formula  space group  case  experiment  theory  result
KPt2S3  R-3m  -  -  PBEsol  frequency of the lowest Γ-point optical mode (negative values denote imaginary frequencies) 50.21 cm^-1
TiSnO4  Cmmm  -  -  AM05  frequency of the lowest Γ-point optical mode (negative values denote imaginary frequencies) -130.3 cm^-1
anatase HfO2  I41/amd  -  HfO2 (phase not stated): electronic permittivity 4 (refractive index squared), refractive index 2.122 (at 589 nm)  r2SCAN  frequency of the lowest Γ-point optical mode (negative values denote imaginary frequencies) 115.9 cm^-1; mean clamped-ion dielectric constant 3.872; directionally averaged long-wavelength refractive index 1.968; birefringence (n_e − n_o) -0.019
Pb2ZrTiO6  I4mm  -  PbZr0.5Ti0.5O3 (alloy, P4mm): refractive index 2.54 (film, ellipsometry at 633 nm); PbZr0.5Ti0.5O3 (perovskite, P4mm): electronic permittivity 5.64 (film, spectroscopic ellipsometry)  PBE  frequency of the lowest Γ-point optical mode (negative values denote imaginary frequencies) 22.25 cm^-1; mean clamped-ion dielectric constant 6.411; directionally averaged long-wavelength refractive index 2.532; birefringence (n_e − n_o) -0.073
TaP  P-6m2  +2.4% (0001) biaxial strain  -  PBEsol  frequency of the lowest Γ-point optical mode (negative values denote imaginary frequencies) 339.7 cm^-1
CdZnSe2  P-4m2  -  -  PBEsol+U  frequency of the lowest Γ-point optical mode (negative values denote imaginary frequencies) 54.26 cm^-1
CdZnCl4  -  sheet, +1.2% biaxial strain in its plane  -  PBE  frequency of the lowest Γ-point optical mode (negative values denote imaginary frequencies) 58.65 cm^-1
AlScInN3  Imm2  -  -  PET-MAD-S 1.6+D3(BJ) (machine-learned potential)  frequency of the lowest Γ-point optical mode (negative values denote imaginary frequencies) -119.3 cm^-1
BaCa2Ti3O9  Cmmm  -  -  rigid-ion Morse (force field)  frequency of the lowest Γ-point optical mode (negative values denote imaginary frequencies) 77.21 cm^-1
HfZrO4  P-4m2  +4.5% biaxial strain in the (001) plane  -  PBEsol  frequency of the lowest Γ-point optical mode (negative values denote imaginary frequencies) -96.01 cm^-1; mean clamped-ion dielectric constant 5.461
TiMoRe2  Fm-3m  -3% (110) biaxial strain  -  PBE  frequency of the lowest Γ-point optical mode (negative values denote imaginary frequencies) 172.8 cm^-1
LiMgPtSn  F-43m  -  -  vdW-DF-cx  frequency of the lowest Γ-point optical mode (negative values denote imaginary frequencies) 118.8 cm^-1